RPBE predicts that CoCuSn2 [Pnnm] has a volume per atom of 19 A^3/atom. LDA predicts that HfVTiO6 [P3m1] has a volume per atom of 9 A^3/atom. EAM (force field) predicts that intermetallic CoAg3 [Pmm2] (ε_[100] = +1.5%, uniaxial) has a volume per atom of 16 A^3/atom. PET-OMat-S+D3(BJ) (machine-learned potential) gives Ru4Ge3Si [R3] (+2% biaxial strain in the (0001) plane) a volume per atom of 14 A^3/atom. PW91 predicts that the rubidium palladium silver fluoride Rb2PdAgF6 [I4/mmm] (ε_[001] = -3%, uniaxial) has a volume per atom of 17 A^3/atom. CHGNet 0.3.0+D3(BJ) (machine-learned potential) predicts that ordered AlTe0.5Se0.25S0.25 [P3m1] ((0001) biaxial strain, ε = -3%) has a volume per atom of 24 A^3/atom. PET-OMat-S (machine-learned potential) predicts that intermetallic Ag2In [P6_3/mmc] (external pressure of 5 GPa) has a volume per atom of 19 A^3/atom. PBEsol gives AuHgPbP2 [Cm] a volume per atom of 22 A^3/atom. PBE predicts that the calcium nickel phosphide Ca2Ni6P5 [I4/mmm] has a volume per atom of 14 A^3/atom. PBE gives intermetallic AlCu [P6_3/mmc] a volume per atom of 14 A^3/atom. In experiments on AlCu (C2/m), the volume is 14.03 Å³/atom (diffraction). PBE+D3(BJ) predicts that InBi [P4/nmm] (-1.2% uniaxial strain along [001]) has a volume per atom of 30 A^3/atom. Experimentally, unstrained InBi (P4/nmm) has a volume of 29.88 Å³/atom (diffraction). PET-MAD-S 1.6 (machine-learned potential) predicts that Pb2HfTiO6 [Pmm2] (-0.5% biaxial strain in the (001) plane) has a volume per atom of 14 A^3/atom. PBE gives B4NAs3 [R3m] a volume per atom of 12 A^3/atom. SevenNet-l3i5 (machine-learned potential) gives WNbVSi6 [P2] (-1.6% uniaxial strain along [001]) a volume per atom of 14 A^3/atom. PBEsol gives MnFe2Ni3 [P2/m] (-1.5% biaxial strain in the (001) plane) a volume per atom of 11 A^3/atom. CHGNet 0.3.0 (machine-learned potential) predicts that Al3Ta3N8 [P-6] (at 15 GPa) has a volume per atom of 12 A^3/atom. PBEsol gives In5P2As3 [R3m] a volume per atom of 27 A^3/atom. r²SCAN gives intermetallic Ti3WAl8 [Amm2] a volume per atom of 15 A^3/atom. SevenNet-l3i5 (machine-learned potential) predicts that the lead niobium oxide PbNbO3 [I4/m] (remark: doubtful: it relaxed to a cell whose proportions differ from the given one's by over 8%) has a volume per atom of 18 A^3/atom. PBEsol gives La2CF [R-3m] a volume per atom of 19 A^3/atom. PET-MAD-S 1.6+D3(BJ) (machine-learned potential) gives ZrSiC2 [P6_3mc] a volume per atom of 13 A^3/atom. PBEsol predicts that Tl2Ga2SbBi3 [Pm] has a volume per atom of 28 A^3/atom. PBEsol predicts that Al (aluminum) has a volume per atom of 16 A^3/atom. Experiment gives it a volume of 16.41 Å³/atom (diffraction). MACE-MPA-0 (machine-learned potential) gives the sodium strontium bismuth oxide NaSr3BiO6 [R-3c] (ε_[1-100] = +1.2%, uniaxial) a volume per atom of 16 A^3/atom.